First-principles data

Formula & Space group & Case & Functional & Remark & Result & measured \\
\hline
B2 W$_{0.5}$Mo$_{0.5}$ & - & - & GGA-PBEsol & - & density of states within about 0.2 eV of the Fermi level 0.518 states/eV per atom; mean Fermi velocity 6.427 10⁵ m/s; Drude plasma energy (mean over directions) 7.669 eV; resistivity times mean free path, ρλ (mean over directions) 6.994 10⁻¹⁶ Ω m²; energy relative to the Cmmm structure -10.70 meV/atom & - \\
GaAs & I4mm, tetragonal & - & r²SCAN & - & volume 20.3 Å³/atom & GaAs (F-43m): volume 22.59 Å³/atom (diffraction) \\
Ta2Nb4Mo3W3 & Cm & - & HSE06 & - & energy of formation -0.07 eV/atom & - \\
MgCd$_{2}$ZnS$_{4}$ & R3m, rhombohedral & - & AM05+U & - & mean electron mass 0.18 m_e & - \\
Mg2LaAg2 & I4/mmm & - & SCAN+rVV10 & - & computed band gap 0.00 eV & - \\
FeRuB$_{2}$ & Imm2, orthorhombic & - & HISS & doubtful & computed smallest direct gap 1.624 eV & - \\
SrGeSO6 & P312 & - & PBEsol+D3(BJ) & - & energy of formation -1.91 eV/atom & - \\
V2WIn & P4/mmm & on the lattice of Ti2WIn & HSE06 & - & net moment 0.75 μB/atom & - \\
Zr4AgGa & I422 & - & HSE06 & - & volume 20.8 Å³/atom & - \\
Sc2In3GaN6 & C2/m & - & HSE06 & - & computed band gap 2.49 eV & - \\
GaAl$_{6}$As$_{5}$Bi$_{2}$ & R3m, rhombohedral & - & r²SCAN & - & energy of formation -0.37 eV/atom & - \\
Rb2CsKAg4Se4 & C2/m & - & PET-OMat-S (machine-learned potential) & without LO-TO splitting & top optical phonon 165 cm-1 & - \\